{"formula": "antiperovskite Ca3SbN", "case": "(100) surface", "xc": "r2SCAN+rVV10", "remark": "may be polar", "specific surface energy [J m-2]": 1.2}
{"formula": "Hf4La3CsSb2Te2O24", "sg": "P-3, trigonal", "xc": "r2SCAN", "rigidity modulus [GPa]": 38, "Young's modulus of elasticity [GPa]": 100}
{"formula": "Zr4Tl2N3", "sg": "R-3m, rhombohedral", "xc": "r2SCAN", "cell volume per atom [Å3/atom]": 16}
{"formula": "CaBi6O20P4", "sg": "P-1, triclinic", "case": "(001) surface, against: InP", "xc": "band alignment (HSE06, as a correction to r2SCAN)", "remark": "about 1.2 eV less on a face of like energy", "HSE06 conduction band offset relative to InP [eV]": 2.58}
{"formula": "ZnLiAsS4", "sg": "I-4, tetragonal", "xc": "r2SCAN", "cell volume per atom [Å3/atom]": 22}
{"formula": "Sn2HfY2Pb6Te13", "sg": "P-1, triclinic", "xc": "HSE06 with spin-orbit coupling", "difference between the direct and fundamental band gaps (HSE06+SOC) [eV]": 0.12, "HSE06 band gap reduction due to spin-orbit coupling [eV]": 0.45}
{"formula": "beta-bismuth oxide", "xc": "r2SCAN", "net magnetic moment μ [μB per atom]": 0.0}
{"formula": "Th2Al16Cu12TlNaO48", "sg": "Cmmm, orthorhombic", "xc": "r2SCAN", "bulk modulus [GPa]": 230}
{"formula": "CaCrO4", "sg": "I41/amd", "xc": "r2SCAN", "mass density [g/cc]": 3.17, "energy above the lowest-energy combination of other phases [meV per atom]": -173, "atomization energy per atom [eV/atom]": 5.35, "measured": "density 3.14 g/cm³ (chromatite)"}
{"formula": "Ir5Mg8Ac12", "sg": "F-43m, cubic", "xc": "PBEsol", "mass density [g/cc]": 8.54, "energy above the lowest-energy combination of other phases [meV per atom]": 109, "density of states at the Fermi energy [per eV per atom]": 1.02}
{"formula": "TeO3 (tellurium trioxide)", "sg": "P6_3/mmc, hexagonal", "xc": "r2SCAN", "cell volume per atom [Å3/atom]": 15, "measured": "TeO3 (R-3c): volume 11.27 Å³/atom (diffraction)"}
{"formula": "B3AsP2", "sg": "Cmc21", "xc": "r2SCAN", "mass density [g/cc]": 3.81, "energy above the lowest-energy combination of other phases [meV per atom]": 25, "atomization energy per atom [eV/atom]": 5.03}